Compound, Space group, System, measured, Method, Remark, Result
YGaAlN3, P3m1, -, -, r2SCAN meta-GGA, doubtful: the cell is unstable against strain in DFT, arithmetic mean of the Voigt and Reuss shear moduli 78.95 GPa; VRH Young's modulus 210.4 GPa; c11 376.1 GPa; c12 148.1 GPa; c13 91.54 GPa; c33 468.8 GPa
wurtzite HgSe, P63mc, on the lattice of CdSe, unstrained HgSe (F-43m): shear modulus 14.8 GPa (isotropic average of measured elastic constants), DFT (PBEsol), doubtful, arithmetic mean of the Voigt and Reuss shear moduli 10.97 GPa; VRH Young's modulus 31.07 GPa; c11 76.38 GPa; c12 58.80 GPa; c13 48.02 GPa; c33 89.56 GPa
NaAgHgTe2, P-4m2, -, -, DFT (PBEsol), doubtful, arithmetic mean of the Voigt and Reuss shear moduli 12.53 GPa; VRH Young's modulus 33.94 GPa; c11 58.81 GPa; c12 24.20 GPa; c13 31.89 GPa; c33 56.59 GPa
NiAg3, Pm-3m, -, -, SevenNet-0 (machine-learned potential), -, arithmetic mean of the Voigt and Reuss shear moduli 22.53 GPa; VRH Young's modulus 62.40 GPa; c11 109.5 GPa; c12 80.61 GPa; c44 30.33 GPa; Hill-averaged Poisson ratio 0.385
LaPdSb2, P4/nmm, -, -, PET-OMat-S (machine-learned potential), -, arithmetic mean of the Voigt and Reuss shear moduli 24.85 GPa; VRH Young's modulus 65.72 GPa; c11 102.8 GPa; c12 35.79 GPa; c13 46.84 GPa; c33 89.58 GPa
Bi5Sb3, R3m, -, -, PET-OMAD-S (machine-learned potential), -, arithmetic mean of the Voigt and Reuss shear moduli 19.29 GPa; VRH Young's modulus 49.34 GPa; c11 72.89 GPa; c12 25.60 GPa; c13 25.76 GPa; c33 44.43 GPa
Sc2GaN3, P-3m1, on the lattice of Sc2AlN3, -, DFT (PBE), -, arithmetic mean of the Voigt and Reuss shear moduli 127.0 GPa; VRH Young's modulus 322.9 GPa; c11 451.7 GPa; c12 149.6 GPa; c13 115.6 GPa
τ-MnAl, -, -, -, PET-OMat-S (machine-learned potential), -, arithmetic mean of the Voigt and Reuss shear moduli 90.98 GPa; VRH Young's modulus 224.2 GPa; c11 299.5 GPa; c12 49.73 GPa; c13 92.12 GPa; c33 197.4 GPa